Formula	Symmetry	Case	Functional	Remark	Result	measured
Ca3MgSi6	Pm, monoclinic	-	HSE	-	calculated band gap 0.00 eV	-
PbSn4O9	C2, monoclinic	-	GW (G0W0@HSE06)	-	calculated band gap 4.60 eV	-
Y2PtPd3	R-3m	-	r²SCAN	-	density of states within about 0.2 eV of the Fermi level 0.473 states/eV per atom	-
C34H28N4	C2/m	at 6 GPa	rVV10	-	volume 7.7 Å³ per atom	C34H28N4 (C2/m) at ambient pressure: volume 10.25 Å³/atom (296 K, diffraction)
Ba2AlNbO6	Fm-3m, cubic	+1% (111) biaxial strain	LAK	doubtful: the result may have an error that comes from the set-up or the analysis	hole mass (harmonic mean over directions) 1.359 m_e	-
AgZnTe2	I-42d, tetragonal	[110] axis strained uniaxially by -1.5%	r²SCAN	-	volume 29.6 Å³ per atom	-
C8H20AuF6N4P	C2/m	at 4 GPa	SevenNet-l3i5+D3(BJ) (machine-learned potential)	-	volume 7.9 Å³ per atom	C8H20AuF6N4P (C2/m) at ambient pressure: volume 9.40 Å³/atom (90 K, diffraction)
Ba2ScBiN6	P4/mmm, tetragonal	[110] axis strained uniaxially by +1.6%	GGA-PBEsol	-	density of states within about 0.2 eV of the Fermi level 1.039 states/eV per atom; energy relative to the unstrained cell 0.639 meV/atom; uniaxial stress, positive in tension 0.932 GPa	-
HgInPb	C2/m, monoclinic	-	GGA-PBEsol	-	volume 27.2 Å³ per atom	-
AlIn5P6	P31m, trigonal	-	GGA-PBEsol	-	hole mass (harmonic mean over directions) 0.209 m_e; shear modulus (Hill average) 33.64 GPa; Young's modulus (Hill average) 86.93 GPa; elastic constant C11 118.1 GPa; elastic constant C12 50.56 GPa	-
CrPt4NiP	P4/mmm, tetragonal	-	GGA-PBEsol	-	net magnetic moment 0.44 μB per atom	-
Rb2MoOCl5	I4mm, tetragonal	-	mBJ	-	net magnetic moment 0.11 μB per atom	-
Hf2Zr2S7Se	P3m1	+1% uniaxial strain along [0001]	rev-vdW-DF2	-	hole mass (harmonic mean over directions) 0.297 m_e; energy relative to the unstrained cell 0.175 meV/atom; uniaxial stress, positive in tension 0.361 GPa	-
Sb2S3	R-3c, rhombohedral	at 1.5 gigapascals	HSEsol	-	onset of strong absorption (10 per μm) 2.226 eV; reflectance at 589 nm 38.56 %; refractive index at 589 nm 4.273; extinction coefficient at 589 nm 0.126; refractive index at 193 nm 1.267; extinction coefficient at 193 nm 2.504	Sb2S3 (Pnma) at ambient pressure: refractive index 3.308 (at 1550 nm, crystalline state, ellipsometry)
SrTlAlSe4	P4/nbm	-	HSE	-	volume 29.6 Å³ per atom	-
CoCuAl5	R3m	-	r²SCAN	-	volume 14.1 Å³ per atom	-
Ca3GeO5	P-43m	-1.5% biaxial strain in the (001) plane	r²SCAN	-	volume 14.3 Å³ per atom	-
Ge2Ga2Te5	P-3m1	-	r²SCAN	-	density of states within about 0.2 eV of the Fermi level 0.337 states/eV per atom	-
CuInSiTe4	I-4, tetragonal	-	rSCAN	-	calculated band gap 1.35 eV	-
V2Mn2FeAl	Cmcm, orthorhombic	-	PET-OMat-S (machine-learned potential)	-	lowest optical phonon at the zone centre (negative if imaginary) 106.0 cm⁻¹	-
BaTiSe3	P63/mmc	+2% uniaxial strain along [0001]	DFT-LDA	-	density of states within about 0.2 eV of the Fermi level 0.335 states/eV per atom; energy relative to the unstrained cell 2.617 meV/atom; uniaxial stress, positive in tension 1.909 GPa	-
Li4FeP2	Immm, orthorhombic	-	GGA-PBEsol	-	formation energy -0.21 eV per atom	-
ZrTaRu2	P4/mmm, tetragonal	[100] axis strained uniaxially by -1.2%	r²SCAN	-	lattice constant c 6.681 Å; density 11.98 g/cm³; mean distance to the nearest neighbour 2.744 Å; shortest distance from Ru to its first shell of neighbours 2.711 Å; longest distance from Ru to its first shell of neighbours 3.566 Å; mean transverse strain 0.367 %	-
Ag4SeF2	I4/mmm	-	HSE	-	calculated smallest direct gap 3.165 eV	-
CaZnCdTeO6	R3	-	HSE	-	calculated smallest direct gap 3.660 eV; median energy of the optical transitions 11.11 eV	-
Sc4AsS3	I4/mmm, tetragonal	-	r²SCAN	-	lattice constant a 5.292 Å; lattice constant c 10.57 Å; density 3.936 g/cm³; mean distance to the nearest neighbour 2.640 Å	-
MgHgGe2P4	I-4	+2.4% uniaxial strain along [001], other dimensions held	GGA-PBEsol	-	hole mass (harmonic mean over directions) 0.233 m_e; median energy of the optical transitions 3.294 eV; energy relative to the unstrained cell 3.455 meV/atom; uniaxial stress, positive in tension 2.194 GPa	-
Cs2InBiI6	Fm-3m, cubic	-1.5% (111) biaxial strain	PET-OMAD-S (machine-learned potential)	-	volume 47.4 Å³ per atom	-
Na2Li2ZrS2O2	C2/m, monoclinic	-	HSE	-	calculated band gap 2.59 eV	-
SnO2	I-42d	-	GLLB-SC	-	calculated band gap 5.26 eV	SnO2 (rutile, P42/mnm): band gap 3.7 eV
Cd4Zn2S3Te3	P3m1, trigonal	-	AM05	-	calculated smallest direct gap 0.288 eV	-
CaGaAsO	P6_3mc, hexagonal	shear strain of +1.5% between the [0001] and [1-100] directions	r2SCAN+D4	-	hole mass (harmonic mean over directions) 0.237 m_e; energy relative to the unstrained cell 0.468 meV/atom; shear stress 0.522 GPa	-